| Formula | Space group | Case | Functional | Result | lab value |
|---|---|---|---|---|---|
| TiNbCo4 | F-43m | +1.5% biaxial strain in the (001) plane | SevenNet-l3i5 (machine-learned potential) | V/N 12.6 A^3/atom | - |
| Cd₃SSe₂ | No. 119 | - | SevenNet-0 (machine-learned potential) | bulk modulus K 47 GPa | - |
| ordered Hf₀.₂₅Zr₀.₂₅Ti₀.₅Se₂ | No. 21 | -1.5% biaxial strain in the (010) plane | GFN1-xTB (tight binding) | E_strain 5.400 meV/atom; average in-plane stress (tensile positive) -2.272 GPa | - |
| fluorite-type CoSi2 | Fm-3m | -0.75% biaxial strain in the (001) plane | GFN1-xTB (tight binding) | V/N 13.6 A^3/atom | unstrained CoSi2 (Fm-3m): volume 12.87 Å³/atom (diffraction) |
| Ba₂YNbO₆ | No. 123 | P4/mmm order with 33% unlike pairs | revPBE | energy relative to the ordered Fm3̄m structure 110.9 meV/atom | - |
| PtNi₅ | No. 65 | +1% uniaxial strain along [001] | MACE-MPA-0 (machine-learned potential) | E_strain 0.589 meV/atom; longitudinal stress in uniaxial tension (+) or compression (−) 1.624 GPa | - |
| ZrSn₃Se₈ | No. 164 | -1.5% biaxial strain in the (0001) plane | rVV10 | lattice strain perpendicular to the (0001) planes 1.451 % | - |
| Sb₁₀S₃ | No. 166 | - | vdW-DF-C09 | V/N 27.9 A^3/atom | - |